First-principles data

1. GeSb (P4/mmm): MACE-MPA-0 (machine-learned potential) average volume per atom 25.4 Å3/atom
2. SnSb2O4 (R-3m), under 2 GPa: PBE+D3(BJ) calculated energy gap 0.00 eV
3. AlGaSb2 (P-4m2), keeping the GaAlBi2 lattice: DFT-PBE (remark: doubtful) G_Hill 22.24 GPa, VRH Young's modulus 52.69 GPa, elastic modulus C11 61.45 GPa, elastic modulus C12 5.36 GPa, elastic modulus C13 16.75 GPa, elastic modulus C33 50.03 GPa
4. NiAs-type CoSb: DFT (LDA) formation enthalpy -0.27 eV/atom [lab value: formation enthalpy = -39.2 kJ/mol, or -0.203 eV per atom (at 298 K, by direct synthesis calorimetry)]
5. WTa2S6 (Cm), biaxial ε∥ = +2.25%, (001) plane: PBE+D3(BJ) average volume per atom 18.8 Å3/atom
6. Ag2GeS3 (Cc): DFT-PBEsol density 4.949 g/cc, average nearest-neighbor distance 2.304 Å, length of lattice vector a 6.696 Å, cell length b 12.10 Å, unit cell dimension c 6.653 Å, interaxial angle β in the conventional cell 106.8 ° [lab value: Ag2GeS3 (orthorhombic, Cmc21): density = 4.828 g/cm³ (calculated from lattice parameters, X-ray)]
7. HfZrO4 (P-4m2), -0.8% biaxial strain in the (001) plane: DFT-PBE out-of-plane strain ε⊥ for the (001) orientation 0.354 %
8. Sn2Si3Ge5 (I-4m2): B3LYP calculated minimum vertical band gap 1.130 eV